{"compound": "CuLa₂O₅Y", "space_group": "#160", "method": "r²SCAN", "ΔHf [eV/atom]": -3.2}
{"compound": "PtSiO4", "space_group": "P-31m", "method": "r²SCAN", "ΔHf [eV/atom]": -1.8}
{"compound": "Sb₄Sr₅V", "space_group": "#146", "method": "r²SCAN", "ΔHf [eV/atom]": -1.1}
{"compound": "Fr₂PtSb₂", "space_group": "#63", "method": "r²SCAN+rVV10", "ΔHf [eV/atom]": -0.6}
{"compound": "Cr₂Cu₃F₁₇", "space_group": "#12", "method": "r²SCAN+rVV10", "ΔHf [eV/atom]": -2.1}
{"compound": "CoCr₂Ga", "space_group": "#99", "method": "r²SCAN", "ΔHf [eV/atom]": 0.0}
{"compound": "Ge₃O₅", "space_group": "#14", "method": "r²SCAN", "ΔHf [eV/atom]": -1.7}
{"compound": "GdI₅La₂RuSc", "space_group": "#1", "method": "r²SCAN", "ΔHf [eV/atom]": -1.3}
{"compound": "Co₈HfMn₃Si₄", "space_group": "#221", "method": "r²SCAN", "ΔHf [eV/atom]": -0.5}
{"compound": "AlInNi₂O₅", "space_group": "#2", "method": "r²SCAN+U", "ΔHf [eV/atom]": -2.0}
{"compound": "Ag₃ScTe₅Zr", "space_group": "#6", "method": "r²SCAN+rVV10", "ΔHf [eV/atom]": -0.7}
{"compound": "Ag₃Ga₂P₃", "space_group": "#12", "method": "r²SCAN+rVV10", "ΔHf [eV/atom]": -0.2}
{"compound": "Ag₂PtSe₃", "space_group": "#162", "system": "nonmagnetic calculation", "method": "r²SCAN+rVV10", "ΔHf [eV/atom]": -0.2}
{"compound": "CrHf₃N₅", "space_group": "#8", "method": "r²SCAN", "ΔHf [eV/atom]": -1.6}
{"compound": "Sc3InSe4", "space_group": "Pm", "method": "r²SCAN+rVV10", "ΔHf [eV/atom]": -1.7}
{"compound": "Co₆NiPt", "space_group": "#225", "method": "r²SCAN", "ΔHf [eV/atom]": 0.0}
{"compound": "LiBiSe2", "space_group": "Fd-3m", "method": "r²SCAN+rVV10", "ΔHf [eV/atom]": -0.8}
{"compound": "MgNi₅Sc", "space_group": "#1", "method": "r²SCAN", "ΔHf [eV/atom]": -0.3}
{"compound": "Li3WO4(OH)", "space_group": "P-1", "method": "r²SCAN", "ΔHf [eV/atom]": -2.2}
{"compound": "Mo2N", "space_group": "Pmmn", "measured": "Mo2N (phase not stated): formation enthalpy -19.5 kcal/mol (298.15 K, combustion calorimetry)", "method": "r²SCAN", "ΔHf [eV/atom]": -0.4}
{"compound": "Ga₂Y", "space_group": "#191", "measured": "formation enthalpy -204.3 kJ/mol (powder, high-temperature direct synthesis calorimetry)", "method": "r²SCAN", "ΔHf [eV/atom]": -0.8}
{"compound": "Al₂NTi₆", "space_group": "#139", "method": "r²SCAN", "ΔHf [eV/atom]": -0.7}
{"compound": "TiRuO4", "space_group": "P21/c", "method": "r²SCAN+U", "ΔHf [eV/atom]": -2.3}
{"compound": "B₂BeO₄", "space_group": "#33", "method": "PBE0", "ΔHf [eV/atom]": -2.6}